Calculated properties

Within HSE06+D3(BJ), LuHBrI in P3m1 is found to have a computed band gap of 4.05 eV. Within GFN1-xTB (tight binding), rhombohedral Bi$_2$Se$_3$ in R$\bar{3}$m (uniaxial [11$\bar{2}$0] strain of -1%) is found to have an energy relative to the unstrained cell of 0.422 meV/atom and a uniaxial stress, positive in tension of -0.527 GPa. Within PBEsol, Fe3Pt2Ni5 in P4/mmm is found to have a magnetic moment of 1.14 μB per atom. SrAu2 in P6/mmm was studied in r2SCAN, where its volume equals 25.5 Å³ per atom. In experiments on SrAu2 (Imma), the volume is 24.15 Å³/atom (diffraction). Lu$_2$Hf$_2$O$_7$ in C2/m was studied in r2SCAN, where its hole mass (harmonic mean over directions) equals 1.720 m_e and its median energy of the optical transitions equals 9.698 eV. Within PBEsol, Ru2Co4Ag in R3m (on the lattice of Ru2Co4Cu) is found to have a density of states within about 0.2 eV of the Fermi level of 1.264 states/eV per atom, a spin polarisation near the Fermi level of -23.02 % and a largest spin moment on one atom of 1.585 μB. Within LDA+SOC, CeCo2Al3 in P6/mmm is found to have a magnetic moment of 0.01 μB per atom. Within r2SCAN+D3(BJ), TaTi$_4$S$_7$Se$_3$ in P3m1 is found to have a volume of 19.9 Å³ per atom. ScInB$_2$N$_4$ in P4/mmm was studied in PBEsol (remark: without LO-TO splitting), where its highest zone-center phonon equals 747 cm⁻¹. Within r2SCAN, B$_7$NP$_6$ in I$\bar{4}$m2 ((001) plane strained biaxially by +1.5%) is found to have a volume of 11.0 Å³ per atom. Within AM05, Cd$_6$Ag$_2$Ga in P$\bar{3}$m1 (remark: doubtful: it includes the strain energy of another functional's geometry) is found to have a formation energy of 0.02 eV per atom. ZnS in P4$_2$/mnm was studied in Stillinger-Weber (force field), where its bulk modulus equals 91 GPa. In the lab, ZnS (cubic, F-43m) shows a bulk modulus of 77.1 GPa. Hg$_2$GeSiAs$_4$ in Aem2 was studied in r2SCAN (remark: doubtful: it includes the strain energy of another functional's geometry), where its formation energy equals 0.02 eV per atom. Mn2VO5 in C2/c was studied in r2SCAN, where its magnetic moment equals 1.12 μB per atom. AgScS$_2$ in P3m1 was studied in PBEsol, where its computed band gap equals 1.34 eV. Ba$_3$ScPt$_4$ in P4/mmm was studied in SevenNet-0 (machine-learned potential), where its elastic constant C11 equals 67.07 GPa, its elastic constant C12 equals 45.98 GPa, its elastic constant C13 equals 38.97 GPa, its elastic constant C33 equals 90.96 GPa and its elastic constant C44 equals -1.94 GPa.